tetragonal Cs₄CrSe₄ [I4̄2m, tetragonal], at the lattice parameters of Cs₄CrTe₄ by optB88-vdW => maximum spin magnetic moment on a single atom 1.970 Bohr magnetons
Ba2FeO5 [I4mm], spins 120° spiral by LDA => maximum spin magnetic moment on a single atom 1.396 Bohr magnetons, relative energy ΔE (FM start = 0) -9.060 meV per Fe atom
cubic Ba₂UNiO₆ [Fm3̄m, cubic] by PBEsol+SOC => maximum spin magnetic moment on a single atom 1.446 Bohr magnetons, maximum absolute local orbital moment 0.193 Bohr magnetons
triclinic C₄H₂₄Cl₂N₈NiO₈Se₄ [P1̄, triclinic] by revPBE0 => maximum spin magnetic moment on a single atom 1.703 Bohr magnetons
double perovskite Ba2MnMoO6 [Fm-3m] by MS2 => maximum spin magnetic moment on a single atom 4.431 Bohr magnetons [expt.: ordered moment = 4.04 μB (cubic rock-salt-ordered double perovskite, powder, for Mn, neutron diffraction)]
RbCrSnSe4 [P1], P1 order with 56% unlike pairs by HSE06 => maximum spin magnetic moment on a single atom 3.176 Bohr magnetons
triclinic CuFeBr₂I₂ [P1, triclinic], (001) biaxial strain, ε = +2% by PBEsol+U => maximum spin magnetic moment on a single atom 3.974 Bohr magnetons
hexagonal BaMnCO₃F₂ [P6₃/m, hexagonal], ferromagnetic order by TASK => maximum spin magnetic moment on a single atom 4.572 Bohr magnetons
orthorhombic Sr₃LaRuZnO₈ [Amm2, orthorhombic] by TM => maximum spin magnetic moment on a single atom 1.914 Bohr magnetons
rhombohedral Y₆IrO₁₂ [R3̄, rhombohedral] by N12 => maximum spin magnetic moment on a single atom 1.520 Bohr magnetons
CrTi2SiC4 [P3m1] by PBEsol+SOC => maximum spin magnetic moment on a single atom 1.868 Bohr magnetons, maximum absolute local orbital moment 0.020 Bohr magnetons
RaMoF6 [R-3m], +2% biaxial strain in the (11-20) plane, other dimensions held by HSE06 => maximum spin magnetic moment on a single atom 1.727 Bohr magnetons
VPt3Se5Te3 [P3m1] by HSE03 => maximum spin magnetic moment on a single atom 1.985 Bohr magnetons
Ba2CoZnO2S2 [P3m1] by HSE06 => maximum spin magnetic moment on a single atom 2.607 Bohr magnetons, median optical transition energy E_med 8.155 eV
MnBAsO [Pmc21], at 6 GPa by HSE06 => maximum spin magnetic moment on a single atom 3.980 Bohr magnetons
Li2CrCl4 [C2/m] by r2SCAN => maximum spin magnetic moment on a single atom 3.744 Bohr magnetons